Computed values

Calculations on K3Na2Se4I in R3m with r2SCAN+rVV10 yield a heat of formation of -1.17 eV/atom. With r²SCAN, we obtain for ZrNF in R-3m a heat of formation of -2.80 eV/atom. With r²SCAN, we obtain for ScMg3N3 in P63/mmc a heat of formation of -1.19 eV/atom. With r²SCAN, we obtain for Ta2BaSe4 in Pmm2 (non-spin-polarized) a heat of formation of -1.30 eV/atom. Calculations on CdLi2Si in P2/m with r²SCAN yield a heat of formation of -0.19 eV/atom. With rev-vdW-DF2, we obtain for SnLa2I2 in R-3m a heat of formation of -1.23 eV/atom. Calculations on K2Pb2S3 in I213 with r2SCAN+rVV10 yield a heat of formation of -0.95 eV/atom. Calculations on LiNi2NbO6 in R3 with r²SCAN yield a heat of formation of -1.86 eV/atom. Calculations on NiO in Fm-3m with r²SCAN yield a heat of formation of -1.17 eV/atom. Measurements on it find a formation enthalpy of -239.7 kJ/mol (rocksalt, 298 K). With HSE06, we obtain for NaP2N3H2 in P31m a heat of formation of -0.46 eV/atom. With r²SCAN, we obtain for Y3IrAl5 in P-62m a heat of formation of -0.73 eV/atom. Calculations on LiLa2NiO6 in R-3 with r2SCAN+U yield a heat of formation of -2.50 eV/atom. With r²SCAN, we obtain for Ga6TiMg in Fm-3m a heat of formation of -0.13 eV/atom. With r²SCAN, we obtain for Sr2Fe3O4Cl2 in I4/mmm a heat of formation of -1.96 eV/atom. Calculations on LuPbO2F in Pnma with r2SCAN+rVV10 yield a heat of formation of -2.90 eV/atom. Calculations on CdHgO2 in Cm with HSE06 yield a heat of formation of -0.66 eV/atom. Calculations on Li5(CN2)N in P-6m2 with r²SCAN yield a heat of formation of -0.58 eV/atom. With GGA-PBE, we obtain for CuTi5Sb2 in I4/mcm a heat of formation of -0.40 eV/atom. Calculations on CuBi2CsS4 in Cmc21 with GGA-PBE yield a heat of formation of -0.56 eV/atom. Calculations on VCdTlO4 in R3 with r²SCAN yield a heat of formation of -1.85 eV/atom. With GGA-PBE, we obtain for KSmTe2 in Fd-3m (no spin) a heat of formation of -1.40 eV/atom. With HSE06, we obtain for ZnLi2O2 in C2 a heat of formation of -1.71 eV/atom. Calculations on BiCaNa in Pnma with GGA-PBE yield a heat of formation of -0.68 eV/atom. With r²SCAN, we obtain for V2ThBaO8 in I-4m2 a heat of formation of -3.17 eV/atom. With r2SCAN+rVV10, we obtain for GdRb3Br6 in C2 a heat of formation of -2.02 eV/atom. Calculations on β-tungsten carbide with GGA-PBE yield a heat of formation of 0.30 eV/atom. In experiments on WC (P-6m2), the formation enthalpy is -38 kJ/mol (298 K). With r²SCAN, we obtain for V3Fe4Sn in I4/mmm a heat of formation of 0.01 eV/atom. Calculations on AgAl3Te5 in P21 with r²SCAN yield a heat of formation of -0.48 eV/atom. With r2SCAN+rVV10, we obtain for CrFeCsF7 in P21 a heat of formation of -2.96 eV/atom. With r2SCAN+rVV10, we obtain for TlCa2N in Cmcm a heat of formation of -0.83 eV/atom. Calculations on Ti6O in C2/m with GGA-PBE yield a heat of formation of -0.76 eV/atom. With GGA-PBE, we obtain for Na3As-type potassium arsenide in P63/mmc a heat of formation of -0.33 eV/atom. Experiment gives it a formation enthalpy of -190 kJ/mol (298 K, thermochemical tables).